Formula & Symmetry & Case & experimental value & Theory & Remark & Result \\
\hline
C$_{6}$H$_{8}$I$_{4}$Hg$_{2}$N$_{2}$ & P-1 & - & - & r²SCAN+D3(BJ) & - & electron effective mass 1.17 electron masses \\
PtAu5 & P-62m & - & - & DFT-PBEsol & doubtful & volume 16.6 Å³ per atom \\
Y-Pt-Ga compound Y$_{4}$Pt$_{4}$Ga & C2/m & - & - & DFT (r2SCAN) & - & density 10.29 g/cm³; mean distance to the nearest neighbour 2.754 Å; lattice constant a 10.44 Å; lattice constant b 3.951 Å; lattice constant c 10.04 Å; β of the conventional cell 109.9 ° \\
Sr3Mg3In2Ga & P-62m & on the lattice of Ca3Mg3In2Ga & - & SOGGA & doubtful & density of states within about 0.2 eV of the Fermi level 0.598 states/eV per atom \\
C6H18BGaO & P21/c & at 2 GPa & - & optB88-vdW & - & hole mass (harmonic mean over directions) 3.576 m_e \\
NbPtS$_{2}$Se$_{2}$ & Pm & - & - & r²SCAN+D3(BJ) & doubtful: it includes the strain energy of another functional's geometry & formation energy -0.69 eV per atom \\
C$_{8}$H$_{14}$O$_{4}$ & P1 & -1% (010) biaxial strain & unstrained C8H14O4 (P1): volume 8.53 Å³/atom (296 K, diffraction) & r²SCAN+D3(BJ) & - & volume 8.0 Å³ per atom \\
C$_{10}$H$_{10}$Br$_{2}$N$_{2}$ & P-1 & at p = 1 GPa & - & HSE06+D3(BJ) & - & volume 10.9 Å³ per atom \\